DFT results

[DFT (r2SCAN)] InSr₈N₄ (R3̄m, no. 166): formation energy per atom = -0.6 eV/atom
[DFT (r2SCAN)] MgP₂O₆ (P3̄1m, no. 162): formation energy per atom = -2.4 eV/atom
[hybrid DFT (HSE06)] PtNb (Pm3̄m, no. 221) (remark: doubtful: it includes the strain energy of another functional's geometry): formation energy per atom = -0.3 eV/atom
[MACE-MPA-0+D3(BJ) (machine-learned potential)] Sc₂MgSe₂S₂ (C2, no. 5): formation energy per atom = -1.5 eV/atom
[DFT (PBEsol)] PdGaCu₂Zr₈ (P422, no. 89): formation energy per atom = -0.3 eV/atom
[DFT (LDA)] BiSeBr (P21/m): formation energy per atom = -0.7 eV/atom
[SCAN+rVV10] AuScS₂ (R3̄m, no. 166) (remark: doubtful: it includes the strain energy of another functional's geometry): formation energy per atom = -1.1 eV/atom
[DFT (PBEsol)] NiV₂ZrSi₂ (R3̄m, no. 166): formation energy per atom = -0.1 eV/atom
[DFT (PBEsol)] In₃BP₄ (Amm2, no. 38): formation energy per atom = 0.0 eV/atom
[r2SCAN+SOC] Sc₃Y₃C₂ (C2/m, no. 12), C2/m-type order, 61% pairs of dissimilar atoms: formation energy per atom = -0.3 eV/atom
[PET-OMat-S (machine-learned potential)] W2Rh2CoAl5 (P-1), P-1 order: formation energy per atom = -0.5 eV/atom
[r2SCAN+rVV10] B2 NiTi: formation energy per atom = -0.3 eV/atom; vs observed: formation enthalpy = -67.7 kJ/mol (B2, 298.15 K, calorimetry)
[SOGGA] Sn₈TeS₇ (Cm, no. 8) (remark: doubtful: it includes the strain energy of another functional's geometry): formation energy per atom = -0.4 eV/atom
[r2SCAN+rVV10] HfNbS2Te2 (P3m1): formation energy per atom = -1.1 eV/atom
[DFT (r2SCAN)] Ge₂Bi₂Te₅ (P1, no. 1), P1-type order, 61% pairs of dissimilar atoms: formation energy per atom = -0.1 eV/atom; vs observed: Ge2Bi2Te5 (P-3m1): formation enthalpy = -210 kJ/mol (powder, 298 K, EMF of concentration cells)
[DFT (r2SCAN)] MoLi₂F₆ (P312, no. 149): formation energy per atom = -2.9 eV/atom
[DFT (r2SCAN)] VCsF₆ (F4̄3m, no. 216): formation energy per atom = -3.1 eV/atom
[PET-OMat-S (machine-learned potential)] NiCo₂Ru₂ (I4mm, no. 107): formation energy per atom = 0.2 eV/atom
[RPA@r2SCAN] Fe₃TiHfP₂ (R3m, no. 160): formation energy per atom = -0.6 eV/atom
[PET-OMat-S (machine-learned potential)] AlGa₄B₃N₈ (Pmm2, no. 25): formation energy per atom = -0.6 eV/atom
[DFT (LDA)] TaCs₂SBr₅ (I4mm, no. 107) (remark: doubtful: it includes the strain energy of another functional's geometry): formation energy per atom = -1.6 eV/atom
[DFT (PBEsol)] Mg2Zn2CdSe4Te (Cm), Cm order with 47% unlike pairs: formation energy per atom = -0.7 eV/atom
[vdW-DF2] In2Te3 (I41md): formation energy per atom = -0.3 eV/atom; vs observed: In2Te3 (ZnS type, F-43m): formation enthalpy = -199 kJ/mol (298 K)
[SCAN] Ga₅InP₃As₃ (Pmm2, no. 25) (remark: doubtful: it includes the strain energy of another functional's geometry): formation energy per atom = -0.4 eV/atom